Simulation summary

alpha-Zn2V2O7 (No. 15), +1% biaxial strain parallel to (001)
functional: PBEsol
volume: 13.4 Å³ per atom
expt.: unstrained Zn2V2O7 (C2/m): volume = 12.71 Å³/atom (diffraction)

LiIn2NbO6 (No. 146)
functional: SevenNet-0+D3(BJ) (machine-learned potential)
bulk modulus: 84 GPa

AgTlS (No. 129)
functional: r²SCAN+rVV10
electron effective mass: 0.18 electron masses

WRu2Si (No. 123)
functional: PET-OMAD-S (machine-learned potential)
elastic constant C44: 150.7 GPa
Poisson's ratio (Hill average): 0.294
longitudinal speed of sound in a polycrystal: 6.054 km/s
transverse speed of sound in a polycrystal: 3.268 km/s
elastic Debye temperature: 457.7 K

Mg5ZnO6 (No. 157)
functional: r²SCAN+D4
theoretical band gap: 3.67 eV

ZrAgZn (No. 187)
functional: LDA
formation energy: -0.23 eV per atom

MgTiCuIn (No. 99)
functional: r²SCAN
resistivity from phonons at 300 K (in the basal plane): 42.26 μΩ cm
resistivity from phonons at 300 K (along c): 42.08 μΩ cm
electron-phonon coupling constant λ: 0.404
electrons' mean free path at 300 K: 4.281 nm

BaY2Se3 (No. 164), constrained to the BaLa2Se3 lattice
functional: HSE06
theoretical band gap: 0.00 eV